Simulation summary

We ran DD-r2SCANH on Ag substituting for Mg (site 2 of 2) in MgSe (Pmmn) (1 in 24) and found that its computed widest gap near the Fermi level is 2.495 eV, its computed gap between filled and empty levels is 1.635 eV, its net spin moment of the cell is 1 μB and its largest spin moment on one atom is 0.202 μB. Experiment gives undoped MgSe (zinc blende, F-43m) a band gap of 4.05 eV (300 K).
When a neutral Cl vacancy in CsSbCl6 (R-3) (32-atom cell) is calculated with N12-SX, the computed widest gap near the Fermi level is 1.997 eV, the computed gap between filled and empty levels is 1.207 eV, the net spin moment of the cell is 1 μB and the largest spin moment on one atom is 0.285 μB.
We ran GW (G0W0@PBEsol) on Ba2HgPSb (No. 2) and found that its computed widest gap near the Fermi level is 0.642 eV and its computed gap between filled and empty levels is 0.642 eV.
We ran HSE on InGa2P3 (No. 5) and found that its computed widest gap near the Fermi level is 2.163 eV and its computed gap between filled and empty levels is 2.163 eV.
When a neutral Pb interstitial in PbSnSSe (P21/m) (32-atom cell) is calculated with B3PW91 (remark: doubtful), the computed widest gap near the Fermi level is 0.855 eV and the computed gap between filled and empty levels is 0.855 eV.
We ran WC on ordered AgAlS1.5Se0.5 (No. 5) and found that its computed widest gap near the Fermi level is 1.864 eV and its computed gap between filled and empty levels is 1.864 eV.
When a neutral carbon monovacancy (VC) (site 2 of 2) in K3ReC4N4O2 (No. 2) (28-atom simulation cell) is calculated with r2SCAN+rVV10, the computed widest gap near the Fermi level is 2.666 eV and the computed gap between filled and empty levels is 2.666 eV.
When a rhodium substitutional on gallium (RhGa) in Ga2S2Te (No. 109) (1/16 substitution) is calculated with r2SCAN+D3(BJ), the computed widest gap near the Fermi level is 1.038 eV and the computed gap between filled and empty levels is 1.038 eV.
When a neutral O vacancy (site 2 of 4) in Ba2SrTi3O9 (Cmm2) (30-atom cell) is calculated with GGA-PBEsol (remark: doubtful: the moment doesn't fit the electron count, so bands are partly filled on this k-mesh), the computed widest gap near the Fermi level is 2.055 eV and the computed gap between filled and empty levels is 0.000 eV.
When CaIn2As2O7 (No. 155) is calculated with MVS, the computed widest gap near the Fermi level is 3.805 eV and the computed gap between filled and empty levels is 3.805 eV.
When a phosphorus substitutional on oxygen (PO) (site 1 of 3) in NaH3N2C2O3 (No. 11) (1/12 substitution) is calculated with HSE, the computed widest gap near the Fermi level is 1.755 eV, the computed gap between filled and empty levels is 1.755 eV, the net spin moment of the cell is 1 μB and the largest spin moment on one atom is 0.251 μB.
We ran RS-DDH on ordered Rb0.5Li0.5Br (No. 71) and found that its computed widest gap near the Fermi level is 7.044 eV and its computed gap between filled and empty levels is 7.044 eV.
We ran GFN1-xTB (tight binding) on a neutral silicon monovacancy (VSi) (site 3 of 4) in ordered Sn0.0625Si0.4375Ge0.5 (No. 38) (48-atom simulation cell) and found that its computed widest gap near the Fermi level is 0.238 eV and its computed gap between filled and empty levels is 0.000 eV.
We ran MVS on a tellurium substitutional on lead (TePb) (site 1 of 2) in Pb3O4 (No. 55) (8.33% Te substitution) and found that its computed widest gap near the Fermi level is 1.526 eV and its computed gap between filled and empty levels is 1.526 eV. In experiments on undoped Pb3O4 (red lead, P42/mbc), the band gap is 2.25 eV.
We ran PBEsol0 on a selenium substitutional on zinc (SeZn) in kesterite Cu2ZnSnS4 (1/4 substitution) (remark: doubtful: the cell isn't fully relaxed) and found that its computed widest gap near the Fermi level is 2.079 eV and its computed gap between filled and empty levels is 2.079 eV.
When Mg7BeC16 (Cm) (close pair) is calculated with HISS, the computed widest gap near the Fermi level is 4.259 eV and the computed gap between filled and empty levels is 4.259 eV.
When Sb substituting for Ir in Ca4IrO6 (R-3c) (1 in 4) is calculated with GGA-PBEsol, the computed widest gap near the Fermi level is 2.092 eV and the computed gap between filled and empty levels is 0.000 eV.
We ran HSE on a neutral Te vacancy (site 4 of 7) in Zn8SeTe7 (P3m1) (48-atom cell) and found that its computed widest gap near the Fermi level is 1.546 eV and its computed gap between filled and empty levels is 1.546 eV.
We ran HSE on a germanium substitutional on antimony (GeSb) in Ga2AlPSb2 (No. 8) (1/10 substitution) and found that its computed widest gap near the Fermi level is 1.114 eV and its computed gap between filled and empty levels is 0.000 eV.
We ran rVV10 on a neutral selenium-on-platinum antisite (SePt) (next to 3 S and 3 Se) in TiPt2S3Se3 (No. 8) (27-atom simulation cell) and found that its computed widest gap near the Fermi level is 0.410 eV and its computed gap between filled and empty levels is 0.410 eV.
We ran HSE on BeGeSb2 (No. 122) and found that its computed widest gap near the Fermi level is 0.519 eV and its computed gap between filled and empty levels is 0.519 eV.
When Sc7NiI12 (No. 148) is calculated with HSE (remark: doubtful), the computed widest gap near the Fermi level is 1.048 eV.
When Cd substituting for Ag in KAg3ZrSe4 (P-43m) (16.7% Cd) is calculated with HSE, the computed widest gap near the Fermi level is 1.455 eV and the computed gap between filled and empty levels is 0.000 eV.
When Tl substituting for Si in InSiTe3 (P-31m) (1 in 6) is calculated with HSE06+D3(BJ), the computed widest gap near the Fermi level is 0.301 eV and the computed gap between filled and empty levels is 0.000 eV.
When a neutral antimony-on-scandium antisite (SbSc) in Sc2GeSb2Te7 (No. 164) (36-atom simulation cell) is calculated with MN12-SX, the computed widest gap near the Fermi level is 0.641 eV and the computed gap between filled and empty levels is 0.641 eV.
When orthorhombic perovskite ScCrO3 is calculated with HSE (remark: not the ground state), the computed widest gap near the Fermi level is 4.170 eV, the computed gap between filled and empty levels is 4.170 eV and the largest spin moment on one atom is 2.568 μB. In the lab, it shows an ordered moment of 2.7 μB (for Cr, at 1.5 K, by neutron diffraction, on a powder).
We ran r²SCAN on chalcopyrite-type CuPN2 and found that its computed widest gap near the Fermi level is 2.130 eV and its computed gap between filled and empty levels is 2.130 eV.
We ran DD-RSH-CAM on a tungsten substitutional on cadmium (WCd) in chalcopyrite CdSiAs2 (1/8 substitution) (remark: doubtful) and found that its computed widest gap near the Fermi level is 0.742 eV. Measurements on undoped CdSiAs2 (I-42d) find a band gap of 1.6 eV.
We ran optPBE-vdW on a niobium substitutional on germanium (NbGe) in LiNbO3-type ZnGeO3 (No. 161) (1/8 substitution) and found that its computed widest gap near the Fermi level is 2.118 eV and its computed gap between filled and empty levels is 0.000 eV.
We ran HSE06+D3(BJ) on a copper substitutional on nickel (CuNi) in O1-NiO2 (No. 164) (1/9 substitution) (remark: doubtful) and found that its computed widest gap near the Fermi level is 1.092 eV.
We ran r²SCAN on an antimony substitutional on sulfur (SbS) (next to 4 Cd) in ordered Cd0.75Hg0.25S (No. 115) (1/16 substitution) (remark: doubtful) and found that its computed widest gap near the Fermi level is 0.326 eV.
When Cl substituting for S in MgHgS2 (I-42d) (1 in 16) is calculated with GGA-PBEsol, the computed widest gap near the Fermi level is 1.250 eV and the computed gap between filled and empty levels is 0.000 eV.